Calculated properties

Formula  Space group  Case  Functional  Remark  Result  observed
L12 Fe3Ge  -  -  rMS-RPBEl  -  mean density of states in a window of roughly ±0.4 eV centred on EF 0.640 states/eV per atom; spin polarization P close to the Fermi level -27.18 %; maximum spin magnetic moment on a single atom 2.248 Bohr magnetons  ordered moment = 2.2 μB (for Fe, by magnetisation measurements)
Bi5Fe2O12  P-1  selenium replacing oxygen (site 3 of 4), sublattice concentration 1/24  DFT-PBEsol  not the ground state; doubtful: it relaxed to a cell whose proportions differ from the given one's by over 8%  energy of substitution 3.1 eV  -